DFT results

crystal, space group, system, measured, theory, remark, result
Ga3Al2As4P, R3m, -, -, GFN1-xTB (tight binding), -, bulk modulus 61 GPa
BaBeS2, #156, -, -, PET-OMat-S+D3(BJ) (machine-learned potential), -, formation energy -1.0 eV/atom
TaMnB2, Amm2, -0.75% biaxial strain in the (010) plane, -, PW91, -, mean Fermi velocity 3.085 10⁵ m/s
2H-silicon carbide, #186, "+3.38% shear, axes [0001] and [1-100]", -, EDIP (force field), -, energy relative to the unstrained cell 5.227 meV/atom; shear stress 4.733 GPa
MoRu3, #187, -, -, GGA-PBE, -, density of states within about 0.2 eV of the Fermi level 0.979 states/eV per atom; mean Fermi velocity 4.655 10⁵ m/s
WSnS4, #74, +0.5% uniaxial deformation along [010], -, r²SCAN, -, longest distance from Sn to its first shell of neighbours 2.642 Å; mean transverse strain -0.099 %
Rb4HCl3, Imma, -, -, RPBE, doubtful: it includes the strain energy of another functional's geometry, energy relative to the P4/mmm order -0.860 meV/atom
Pb3SnTi2O9, Pmm2, -, -, r²SCAN, -, formation energy -2.3 eV/atom
In3V3N8, #174, -, -, HSE, -, calculated band gap 0.9 eV
W3Ag, Cmmm, at 4.5 GPa, -, GGA-PBE, -, calculated band gap 0.0 eV
LiRhO2, #166, -, -, SevenNet-l3i5 (machine-learned potential), -, volume 12 Å³/atom
NbSSe, -, sheet, -, PET-OMat-S (machine-learned potential), -, mean in-plane Young's modulus of the sheet 61.12 N/m
CaAg3, I4/mmm, -, -, GGA-PBEsol, -, formation energy -0.2 eV/atom
V6PtPd, #123, "(001) biaxial strain, ε = -1%", -, GGA-PBE, -, lattice constant a 4.117 Å; lattice constant c 6.531 Å; density 9.107 g/cm³; mean distance to the nearest neighbour 2.627 Å; shortest distance from Pd to its first shell of neighbours 2.629 Å; longest distance from Pd to its first shell of neighbours 3.265 Å
CoAl5, P2/m, -, -, GGA-PBE, -, density of states within about 0.2 eV of the Fermi level 0.381 states/eV per atom
Mg2CdWSe6, Imm2, -, -, PET-OMAD-S (machine-learned potential), -, volume 29 Å³/atom
cubic BTO, -, at 1.5 GPa, BaTiO3 (Pm-3m) at ambient pressure: volume = 13.61 Å³/atom (diffraction), GGA-PBE, -, volume 13 Å³/atom
Pb3HfTi2O9, Cmmm, -, -, GGA-PBEsol, -, electron effective mass 0.71 m_e
CuWS4, #2, -, -, r²SCAN, -, volume 19 Å³/atom
NbSiC2, #186, -, -, GGA-PBE, -, lowest optical phonon at the zone centre (negative if imaginary) 84.23 cm⁻¹
ordered SbTe0.5Se0.5, #156, -, -, r2SCAN+D4, doubtful: it includes the strain energy of another functional's geometry, formation energy -0.2 eV/atom
sodium ferrite (NaFeO2), #12, -, "NaFeO2 (β, Pna21): ordered moment = 4.2 μB (for Fe, 290 K)", HSE, -, largest spin moment on one atom 4.202 μB
LaNbO4, Cmmm, -, LaNbO4 (C2/c): volume = 13.85 Å³/atom (diffraction), r²SCAN, -, volume 15 Å³/atom
MgZnNF, #187, -, -, GGA-PBE, -, formation energy -1.2 eV/atom